Computed values

[PET-MAD-S 1.6 (machine-learned potential)] W3Ti2 [C2/m]: compression modulus = 191 GPa
[r²SCAN] SnSi11 [R3]: compression modulus = 90 GPa
[MACE-MPA-0 (machine-learned potential)] cubic GeTiO3: compression modulus = 157 GPa
[PET-OMat-S (machine-learned potential)] GaSb (gallium antimonide), keeping the InSb lattice: compression modulus = 16 GPa; vs experimental value: unstrained GaSb (zincblende, F-43m): bulk modulus = 56.3 GPa
[GGA-PBEsol] ordered Ge0.75Si0.25 [P-4m2]: compression modulus = 75 GPa
[PET-OMat-S (machine-learned potential)] ordered PbSe0.25Te0.75 [P4/mmm]: compression modulus = 35 GPa
[vdW-DF-C09] B2 CdAg, keeping the MgAg lattice: compression modulus = 115 GPa
[GGA-PBE] La4N2O3 [Pnnm]: compression modulus = 98 GPa
[r²SCAN] ilmenite-type magnesium metastannate [R-3]: compression modulus = 160 GPa
[GGA-PBE] rock-salt indium nitride: compression modulus = 158 GPa; vs experimental value: bulk modulus = 170 GPa
[PET-MAD-S 1.6 (machine-learned potential)] ordered NbSe0.5S0.5 [P-6m2]: compression modulus = 147 GPa
[Stillinger-Weber (force field)] Cd3ZnSe4 [P21]: compression modulus = 57 GPa
[GGA-PBEsol] PbSrZr2O6 [Fm-3m]: compression modulus = 169 GPa
[SevenNet-l3i5 (machine-learned potential)] Ta4C5 [I4/m]: compression modulus = 266 GPa
[PET-OMat-S (machine-learned potential)] InGaAlSb3 [P63mc]: compression modulus = 43 GPa
[GGA-PBEsol] Ga2AlSb3 [Imm2]: compression modulus = 53 GPa
[r²SCAN+rVV10] ZrC (zirconium carbide) [Fm-3m], keeping the TaC lattice: compression modulus = 419 GPa; vs experimental value: unstrained ZrC (NaCl type, Fm-3m): bulk modulus = 227.9 GPa
[GGA-PBEsol] Ga2PSb [P-4m2]: compression modulus = 65 GPa
[PET-MAD-S 1.6+D3(BJ) (machine-learned potential)] Ru4Ge3Si [R3]: compression modulus = 158 GPa
[SevenNet-l3i5 (machine-learned potential)] Ru2FeBi [Fm-3m]: compression modulus = 158 GPa
[EAM (force field)] Co2PtNi [Cmmm]: compression modulus = 195 GPa
[r²SCAN] ZrOSe [P4/nmm]: compression modulus = 151 GPa
[GGA-PBE] wurtzite mercury sulfide: compression modulus = 50 GPa; vs experimental value: HgS (phase not stated): bulk modulus = 68.6 GPa
[PET-MAD-S 1.6 (machine-learned potential)] TaTi3Si4 [Pmmm]: compression modulus = 139 GPa
[PET-OMat-S (machine-learned potential)] InTlAlAs3 [Cm]: compression modulus = 50 GPa
[GGA-PBE] cubic lanthanum aluminate [Pm-3m]: compression modulus = 193 GPa; vs experimental value: LaAlO3 (R-3c): bulk modulus = 190 GPa
[PET-OMat-S (machine-learned potential)] Y2InN3 [I4/mmm]: compression modulus = 147 GPa
[GGA-PBEsol] InNiSb2 [P-4m2]: compression modulus = 54 GPa
[LDA] B1 yttrium monosulfide: compression modulus = 114 GPa; vs experimental value: bulk modulus = 93 GPa
[MACE-MPA-0 (machine-learned potential)] Fe3Co2Pd7 [P-4m2]: compression modulus = 176 GPa
[GGA-PBE] Ag (silver): compression modulus = 91 GPa; vs experimental value: bulk modulus = 100 GPa (fcc)
[GGA-PBEsol] CdHgTe2 [P4/mmm]: compression modulus = 58 GPa